DFT results

When SrB2S4 (Cccm, No. 66) is calculated with revPBE0, the calculated VBM–CBM gap is 4.4 eV.
We ran HSE06 on ordered Zn0.5Hg0.5O (C2/c, No. 15) (biaxially strained by -4.5% in the (001) plane) and found that its calculated VBM–CBM gap is 2.3 eV.
When wolframite-type scandium orthotantalate (P2/c, No. 13) is calculated with LDA, the calculated VBM–CBM gap is 4.0 eV.
When ordered In0.25Al0.75P0.75As0.25 (Pm, No. 6) is calculated with PBEsol, the calculated VBM–CBM gap is 1.3 eV.
When 1T-TiSe2 (P-3m1) (+4.5% shear strain between [1-100] and [0001]) is calculated with rVV10, the calculated VBM–CBM gap is 0.0 eV. In experiments on unstrained TiSe2 (P-3m1), the band gap is 0.07 eV.
When alpha-PbO2-type germanium oxide (Pbcn, No. 60) (biaxially strained by -0.75% in the (001) plane) is calculated with HSEsol, the calculated VBM–CBM gap is 4.0 eV. When unstrained GeO2 (rutile, P42/mnm) is measured, the band gap is 4.68 eV (10 K, optical absorption).
We ran PBEsol on Hf2ZrTa3Ti6 (Cmmm) (on the lattice of Hf2ZrTa3Mn6) and found that its calculated VBM–CBM gap is 0.0 eV.
When potassium tetrabromoplatinate (K2PtBr4) (P4/mmm, No. 123) (using the K2PtCl4 cell parameters) is calculated with PBEsol, the calculated VBM–CBM gap is 1.2 eV.
We ran SCAN+rVV10 on lutetium nickel borocarbide (LuNi2B2C) (I4/mmm, No. 139) (uniaxially strained by +0.5% along [001]) and found that its calculated VBM–CBM gap is 0.0 eV. In the lab, unstrained LuNi2B2C (I4/mmm) shows a band gap of 0 eV (a metal, no gap).
We ran PBEsol on YVCu2Te4 (P2/m, No. 10) and found that its calculated VBM–CBM gap is 0.0 eV.
We ran r2SCAN on Ga2Al2S2Te3Se (P1) and found that its calculated VBM–CBM gap is 2.3 eV.
We ran HSE06 on ZrPdZn2 (Imm2, No. 44) and found that its calculated VBM–CBM gap is 0.0 eV.
We ran LDA on HfTiOS (P-3m1) and found that its calculated VBM–CBM gap is 0.0 eV.
We ran HSE06 on Sc3Ni2Zn (P4/mmm, No. 123) and found that its calculated VBM–CBM gap is 0.0 eV.
We ran GW (G₀W₀@PBE) on AlP (P42/mnm) and found that its calculated VBM–CBM gap is 2.5 eV. Experimentally, AlP (F-43m) has a band gap of 2.43 eV.
When SiPtO4 (Cmmm, No. 65) is calculated with HSE06, the calculated VBM–CBM gap is 1.8 eV.
We ran HSE06 on Ca2Ni3 (P-3m1, No. 164) and found that its calculated VBM–CBM gap is 0.0 eV.
When arsenic(III) fluoride (AsF3) (Pna21, No. 33) is calculated with r²SCAN0+SOC, the calculated VBM–CBM gap is 7.8 eV.
We ran DD-RSH-CAM on ordered Rb0.5K0.5SbS2 (C2, No. 5) ((001) biaxial strain, ε∥ = +1.6%, ε⊥ = 0) and found that its calculated VBM–CBM gap is 3.2 eV.
When BaSrZnSb2 (Cmc21) is calculated with B1WC, the calculated VBM–CBM gap is 0.9 eV.
When ZnGaAlS3O (P1) is calculated with HISS, the calculated VBM–CBM gap is 4.0 eV.
When AuYTe2 (R3m, No. 160) is calculated with rVV10, the calculated VBM–CBM gap is 0.0 eV.
When In6Bi2SbTe2Se (Cm) is calculated with HSE06, the calculated VBM–CBM gap is 0.0 eV.
When NaAu3SnTe4 (P-43m) is calculated with SCAN, the calculated VBM–CBM gap is 0.0 eV.